Formula & Space group & System & Functional & Result & experiment \\
\hline
LiCaCrF6 & P-31c & spins alternating (0001) planes & r2SCAN & largest spin moment on one atom 2.846 μB; energy relative to the ferromagnetic start 0.00 meV per Cr atom & - \\
Na2ZnCoF7 & Ima2 & - & r2SCAN & largest spin moment on one atom 3.230 μB & - \\
hafnium vanadium oxide HfVO4 & P-4m2 & - & LDA+U & largest spin moment on one atom 1.044 μB & - \\
lithium lanthanum chromium oxide LiLaCrO4 & P4/nmm & - & r2SCAN & largest spin moment on one atom 1.990 μB & - \\
VSSe & - & 2D sheet, at the lattice parameters of TiSSe & HSE06 & largest spin moment on one atom 1.285 μB & - \\
Cr4S3Se3 & R3 & - & LAK & largest spin moment on one atom 2.981 μB & - \\
cesium nickel chloride CsNiCl3 & P6_3/mmc & under uniaxial strain of +1.2% in the [0001] direction & PBEsol+U & largest spin moment on one atom 1.701 μB; energy relative to the unstrained cell 0.476 meV/atom; uniaxial stress, positive in tension 0.660 GPa & unstrained CsNiCl3 (P63/mmc): ordered moment = 0.9 μB (for Ni, neutron diffraction) \\
Cd3Pr intermetallic & R-3m & - & r2SCAN & largest spin moment on one atom 2.218 μB & - \\